Comparing methods with experiment: lattice constant a

normal spinel Mg2TiO4. Calculations give 8.377 Å with GGA-PBEsol, 8.461 Å with GGA-PBE and 8.367 Å with HSE. In the lab it is 8.444 Å (qandilite, powder, 298 K, average of database entries).

B2 MnPd (Pm-3m). Calculations give 3.107 Å with GGA-PBE, 3.05 Å with GGA-PBEsol and 3.108 Å with r²SCAN. Measurements give 3.16 Å (β, CsCl type, approximate) and 3.15 Å (diffraction).

O2-LiCoO2. Calculations give 2.801 Å with GGA-PBEsol. Experiment gives 2.806 Å (O2).

SrGaSn (P63/mmc). Calculations give 4.56 Å with GGA-PBEsol and 4.562 Å with r²SCAN. In the lab it is 4.552 Å (diffraction).

Ruddlesden-Popper K3Ni2F7. Calculations give 4.065 Å with PBE+U. In the lab it is 4.015 Å (Sr3Ti2O7 type).

spinel MnRh2O4. Calculations give 8.617 Å with r²SCAN, 8.658 Å with GGA-PBE and 8.54 Å with GGA-PBEsol. Measurements give 8.613 Å (spinel).

delafossite AgRhO2 (R-3m). Calculations give 3.107 Å with GGA-PBE and 3.054 Å with GGA-PBEsol. In the lab it is 3.069 Å (powder X-ray diffraction).

SrMo6Se8 (R-3). Calculations give 9.654 Å with r²SCAN. In the lab it is 9.51 Å (rhombohedral, hexagonal axes).